Calculated properties

DFT (r2SCAN) run on Ce2Ni4Al3 (Cmce, No. 64) finished: compression modulus = 115 GPa
r²SCAN+rVV10 run on β-GaS (P63/mmc) finished: ρ = 3.91 g/cc, decomposition energy ΔEd (compound minus competing phases) = -92 meV/atom, atomisation energy per atom = 3.83 eV per atom [measured: density = 3.86 g/cm³ (hexagonal (lamellar))]
r²SCAN+U run on Y2Cu2O5 (Pm, No. 6) finished: modulus of rigidity = 48 GPa, Young's modulus E = 125 GPa
DFT (r2SCAN) run on potassium sesquioxide (C2, No. 5) finished: mean atomic volume = 16.8 Å3/atom
r²SCAN+U run on Co2Mn4O11 (P-1, No. 2) finished: compression modulus = 216 GPa
DFT (r2SCAN) run on Mg15Hf16OsN32 (P-4m2, No. 115), temperature: 300, carriers: holes, doping: 19 finished: best-to-worst-axis S²σ ratio at 300 K from AMSET, at the hole concentration that maximises the best-axis S²σ = 1.8, peak p-type ZT at 300 K with an assumed lattice thermal conductivity = 0.31, hole deformation potential = 3.1 eV, electronic dielectric constant supplied to AMSET = 8.2, total (electronic + ionic) dielectric constant passed to AMSET = 42.2
r²SCAN+rVV10 run on KCuS (Cmcm, No. 63) finished: computed minimum vertical gap between the valence and conduction bands = 2.40 eV
DFT (PBEsol) run on SrSc2O4 (Fd-3m) finished: magnetization M = 0.00 μ_B/atom
DFT (r2SCAN) run on CsAcTa2O7 (P4/mmm) finished: computed band-gap energy = 2.87 eV
DFT (r2SCAN) run on lanthanum orthoniobate (Cmc2_1, No. 36) finished: mean atomic volume = 13.7 Å3/atom [measured: LaNbO4 (C2/c): volume = 13.95 Å³/atom (diffraction)]
r²SCAN+U+rVV10 run on nickel dinitrate (R-3, No. 148) finished: modulus of rigidity = 24 GPa, Young's modulus E = 64 GPa
DFT (LDA) run on Ni6GeP2 (P-62c), (11-23) surface, no spin finished: surface energy σ = 1.63 J m-2